## F3OW in No. 63
r²SCAN+rVV10 results
lattice constant b: 5.514 Å
lattice constant c: 5.498 Å
density: 6.923 g/cm³
mean distance to the nearest neighbour: 1.892 Å
mean distance from F to its nearest neighbour: 1.925 Å

## Br3ClKOV in No. 1
r2SCAN meta-GGA results
lattice constant b: 6.736 Å
lattice constant c: 7.282 Å
density: 3.356 g/cm³
mean distance to the nearest neighbour: 2.279 Å
shortest distance from Br to its first shell of neighbours: 2.427 Å
longest distance from Br to its first shell of neighbours: 2.459 Å

## InSb2Se in No. 2
GGA-PBEsol results
remark: doubtful
lattice constant b: 7.146 Å

## B2F8Ta in No. 12
r²SCAN+rVV10 results
lattice constant b: 4.848 Å
lattice constant c: 5.245 Å
density: 4.027 g/cm³
mean distance to the nearest neighbour: 1.455 Å
β of the conventional cell: 100.2 °

## C2FeN2S2 in No. 2
rVV10 results
remark: doubtful
lattice constant b: 6.792 Å
lattice constant c: 7.060 Å

## CPbSi4 in No. 44, under uniaxial strain of -1.2% in the [010] direction
r2SCAN meta-GGA results
lattice constant b: 3.842 Å
density: 4.792 g/cm³
mean distance to the nearest neighbour: 2.203 Å
mean transverse strain: 0.339 %

## PSF3 in Pmn21, at 0.5 GPa
HSE06+D3 results
lattice constant b: 5.873 Å
density: 2.145 g/cm³
mean distance to the nearest neighbour: 1.601 Å
shortest distance from P to its first shell of neighbours: 1.537 Å
longest distance from P to its first shell of neighbours: 1.537 Å

## AsAu2O8P in No. 5
r2SCAN meta-GGA results
remark: doubtful: two programs disagree under PBEsol
lattice constant b: 5.786 Å
mean distance from As to its 4 nearest neighbours: 1.698 Å

## monoclinic wolframite-type CuO4W
HSE06 hybrid DFT results
remark: not the ground state; doubtful: two programs disagree under PBEsol
lattice constant b: 5.507 Å
lattice constant c: 5.087 Å
shortest distance from W to its first shell of neighbours: 1.764 Å
longest distance from W to its first shell of neighbours: 2.136 Å

## Ga2SSe2 in No. 8, -4.5% (100) biaxial strain
r²SCAN+D3(BJ) results
lattice constant b: 3.584 Å
lattice constant c: 5.874 Å
mean distance to the nearest neighbour: 2.335 Å

## GaSCl in P21/m
r²SCAN+D3(BJ) results
lattice constant b: 3.653 Å
lattice constant c: 7.392 Å
density: 3.151 g/cm³
mean distance to the nearest neighbour: 2.185 Å
β of the conventional cell: 91.05 °

## CuSiSO2 in Pmc21, at 2 GPa
r²SCAN+D3(BJ) results
remark: doubtful: two programs disagree under rVV10
lattice constant b: 5.884 Å
lattice constant c: 7.827 Å

## AuCNO in No. 63
r²SCAN+D3(BJ) results
remark: doubtful
lattice constant b: 13.53 Å

## CsO4Se in No. 2
GGA-PBEsol results
remark: doubtful
lattice constant b: 5.971 Å

## N in No. 20, at a pressure of 3 GPa
HSE06+D3 results
lattice constant b: 5.621 Å
density: 1.482 g/cm³
mean distance to the nearest neighbour: 1.101 Å
experimental value: N2 (solid) at ambient pressure: density = 1035 kg/m³

## α-BiO5PbV
GGA-PBEsol results
lattice constant b: 7.133 Å
lattice constant c: 7.178 Å
density: 7.219 g/cm³
mean distance to the nearest neighbour: 1.906 Å
shortest distance from O to its first shell of neighbours: 1.679 Å
longest distance from O to its first shell of neighbours: 2.258 Å
experimental value: a = 5.609, b = 7.111, c = 7.298 Å (298 K, X-ray and neutron diffraction, on the paper's own axes)

## BrC2NO in No. 2
HSE06+D3 results
lattice constant b: 6.963 Å
lattice constant c: 7.687 Å
density: 2.162 g/cm³
mean distance to the nearest neighbour: 1.316 Å
shortest distance from O to its first shell of neighbours: 1.191 Å
longest distance from O to its first shell of neighbours: 1.191 Å

## BrCl in Cm
rVV10 results
remark: doubtful
lattice constant b: 6.886 Å

## FN3O2S in No. 9, at a pressure of 1 GPa
r²SCAN+D3(BJ) results
lattice constant b: 13.07 Å
lattice constant c: 4.846 Å
density: 2.281 g/cm³
mean distance to the nearest neighbour: 1.326 Å
shortest distance from O to its first shell of neighbours: 1.414 Å
longest distance from O to its first shell of neighbours: 1.418 Å
experimental value: FN3O2S (Cc): a = 7.002, b = 13.512, c = 5.017 Å (150 K, X-ray diffraction, on the paper's own axes)

## CoFeGa2 in No. 12
r2SCAN meta-GGA results
remark: doubtful: two programs disagree under PBEsol
lattice constant b: 5.770 Å

## Ba2PtAu in Amm2, at 1.5 GPa
r2SCAN meta-GGA results
remark: doubtful: two programs disagree under PBEsol
lattice constant b: 4.382 Å
longest distance from Pt to its first shell of neighbours: 3.369 Å

## CaV2O6 in C2/m
GGA-PBEsol results
lattice constant b: 3.614 Å
lattice constant c: 7.166 Å
density: 2.944 g/cm³
mean distance to the nearest neighbour: 1.772 Å
β of the conventional cell: 101.3 °
experimental value: a = 10.063, b = 3.674, c = 7.04 Å (powder, synchrotron X-ray diffraction, on the paper's own axes)

## CuMoO4-III in No. 2, -4.5% (010) biaxial strain
r2SCAN meta-GGA results
remark: not the ground state
lattice constant b: 5.062 Å
lattice constant c: 5.611 Å
density: 5.851 g/cm³
mean distance to the nearest neighbour: 1.814 Å
shortest distance from Mo to its first shell of neighbours: 1.751 Å
longest distance from Mo to its first shell of neighbours: 2.311 Å
experimental value: CuMoO4 (P-1): a = 4.737, b = 4.872, c = 5.864 Å (crystal structure determination, on the paper's own axes)

## O5V2 in No. 43
GGA-PBEsol results
lattice constant b: 20.05 Å
density: 2.060 g/cm³
mean distance to the nearest neighbour: 1.659 Å
experimental value: O5V2 (orthorhombic, Pmmn): density = 3.36 g/cm³

## Cl2F2V in No. 13, at a pressure of 3 GPa
r²SCAN+D3(BJ) results
remark: doubtful: two programs disagree under rVV10
lattice constant b: 7.273 Å
shortest distance from F to its first shell of neighbours: 1.869 Å
longest distance from F to its first shell of neighbours: 1.869 Å

## VNO2F6 in Cmmm
r²SCAN+D3(BJ) results
remark: doubtful
lattice constant b: 6.788 Å
shortest distance from N to its first shell of neighbours: 1.114 Å
longest distance from N to its first shell of neighbours: 1.114 Å

## Hg3K6O in No. 12, at a pressure of 1 GPa
r2SCAN meta-GGA results
lattice constant b: 7.509 Å
lattice constant c: 6.991 Å
density: 4.133 g/cm³
mean distance to the nearest neighbour: 2.640 Å
shortest distance from Hg to its first shell of neighbours: 2.811 Å
longest distance from Hg to its first shell of neighbours: 2.811 Å

## AgBrCl3Ga in No. 1, under uniaxial strain of -1% in the [100] direction
HSE06 hybrid DFT results
remark: doubtful: two programs disagree under PBEsol
lattice constant b: 6.107 Å

## Cl6RbV in No. 12
GGA-PBEsol results
remark: doubtful
lattice constant b: 6.969 Å

## FOP in No. 33
r²SCAN+D3(BJ) results
remark: doubtful: two programs disagree under rVV10
lattice constant b: 9.135 Å

## BiF6NO2 in No. 65, at a pressure of 6 GPa
HSE06+D3 results
lattice constant b: 6.441 Å
lattice constant c: 5.580 Å
density: 5.070 g/cm³
mean distance to the nearest neighbour: 1.720 Å
shortest distance from Bi to its first shell of neighbours: 1.965 Å
longest distance from Bi to its first shell of neighbours: 1.987 Å

## In4O8Sn in No. 12
r2SCAN meta-GGA results
lattice constant b: 3.337 Å
lattice constant c: 10.35 Å
density: 6.269 g/cm³
mean distance to the nearest neighbour: 2.052 Å
β of the conventional cell: 125.0 °